Calculated properties

HSE06 run on tetragonal GaZr8Ge7O32 in I-4, #82 finished: calculated VBM–CBM gap = 0.00 eV
HSEsol run on Mg2SeS in R-3m finished: calculated VBM–CBM gap = 2.88 eV
r2SCAN+rVV10 run on trigonal NaZr3Te6 in P-3m1, #164 finished: calculated VBM–CBM gap = 0.00 eV
HSE06 run on monoclinic GaTaO4 in C2/m, #12 finished: calculated VBM–CBM gap = 5.82 eV [experiment: GaTaO4 (P2/c): band gap 4.61 eV (powder, diffuse reflectance)]
r2SCAN+rVV10 run on m-LaVO4 finished: calculated VBM–CBM gap = 3.93 eV [experiment: band gap 3.5 eV (monoclinic monazite, powder)]
r2SCAN+rVV10 run on ZrSbSe in Immm finished: calculated VBM–CBM gap = 0.00 eV
an optimally tuned hybrid with spin-orbit coupling run on Sr3SiO5 in P4/ncc finished: calculated VBM–CBM gap = 6.72 eV
r²SCAN run on triclinic In9Sb8N in P1, #1 finished: calculated VBM–CBM gap = 0.00 eV
rev-vdW-DF2 run on cubic SnSi15F64 in P-43m, #215 finished: calculated VBM–CBM gap = 5.34 eV
HSE06 run on monoclinic Sc2Ti2O7 in C2/m, #12 finished: calculated VBM–CBM gap = 5.46 eV
HSE06 run on trigonal Rb24La7VSb16O48 in P-3m1, #164 finished: calculated VBM–CBM gap = 3.36 eV
HSE06 run on MgPdSn in F-43m finished: calculated VBM–CBM gap = 0.00 eV
HSE06 run on orthorhombic SrGaP in Cmcm, #63 finished: calculated VBM–CBM gap = 0.00 eV
HSE06 run on orthorhombic SrCaMgP2 in Cmc21, #36 finished: calculated VBM–CBM gap = 1.76 eV
r²SCAN run on Ag3SbS3 in P212121 finished: calculated VBM–CBM gap = 1.50 eV [experiment: Ag3SbS3 (pyrargyrite, R3c): optical gap 1.93 eV (single crystal, 300 K, synthetic crystal, absorption edge)]
HSE06 run on orthorhombic Au4Sb2O5 in Pnna, #52 finished: calculated VBM–CBM gap = 2.41 eV
HSE06 with spin-orbit coupling run on orthorhombic GeO in P212121, #19 finished: calculated VBM–CBM gap = 1.63 eV
HSE06 run on orthorhombic CdAlSbS in Pca21, #29 finished: calculated VBM–CBM gap = 1.86 eV
HSE06 run on Ca2Ge3O8 in C2/m finished: calculated VBM–CBM gap = 5.12 eV
DD-r2SCANH with spin-orbit coupling run on α-GaTe finished: calculated VBM–CBM gap = 1.78 eV [experiment: band gap 1.66 eV (layered, 300 K)]
HSE06 run on monoclinic InSb2S4I in C2/m, #12 finished: calculated VBM–CBM gap = 1.43 eV
r²SCAN run on triclinic Li6Cu8ZnMo12O48 in P1, #1 finished: calculated VBM–CBM gap = 0.64 eV
r²SCAN run on orthorhombic LaNi3Rh2 in Cmmm, #65 finished: calculated VBM–CBM gap = 0.00 eV
HSE06 with spin-orbit coupling run on ScSbS3 in P21/m finished: calculated VBM–CBM gap = 1.31 eV